Computed values

In₂SeS (space group Pmn2₁) by PET-MAD-S 1.6+D3(BJ) (machine-learned potential) -> volume 25.2 Å³ per atom
1T-titanium(IV) selenide (space group P3̄m1) by DFT (LDA) -> volume 20.1 Å³ per atom [measured: volume = 21.60 Å³/atom (diffraction)]
LiInAsCl (space group R3m) by DFT-PBEsol -> volume 25.8 Å³ per atom
Ga₃AlAs₄ (space group Cm) by DFT-PBE -> volume 23.9 Å³ per atom
tetragonal molybdenum(IV) oxide by MACE-MPA-0 (machine-learned potential) -> volume 12.2 Å³ per atom [measured: volume = 11.02 Å³/atom (diffraction)]
PtCoOSe (space group R3m) by SevenNet-l3i5 (machine-learned potential) -> volume 14.2 Å³ per atom
Hf₃ZrSn₄S₁₆ (space group P2/m) by DFT-r2SCAN -> volume 23.6 Å³ per atom
NiCuSe₂S₂ (space group P2/m) by DFT-PBEsol -> volume 16.7 Å³ per atom
FePdNi₂ (space group I4/mmm) by MACE-MPA-0 (machine-learned potential) -> volume 12.4 Å³ per atom
Zr₄C₃N (space group R3̄m) by PET-OMAD-S (machine-learned potential) -> volume 12.5 Å³ per atom
CoPtSi₄ (space group P4/mmm) by MACE-MPA-0 (machine-learned potential) -> volume 14.6 Å³ per atom
InGaAs₂ (space group Amm2) by DFT-r2SCAN -> volume 25.5 Å³ per atom
fcc titanium by DFT-r2SCAN -> volume 17.3 Å³ per atom [measured: Ti (P63/mmc): volume = 17.66 Å³/atom (diffraction)]
CdHgTe₂ (space group Pmc2₁) by DFT-PBEsol -> volume 34.5 Å³ per atom
Zn₃SSe₂ (space group P3m1) by PET-MAD-S 1.6 (machine-learned potential) -> volume 21.7 Å³ per atom
TiNbO4 (space group Cmmm) by MACE-MPA-0 (machine-learned potential) -> volume 11.5 Å³ per atom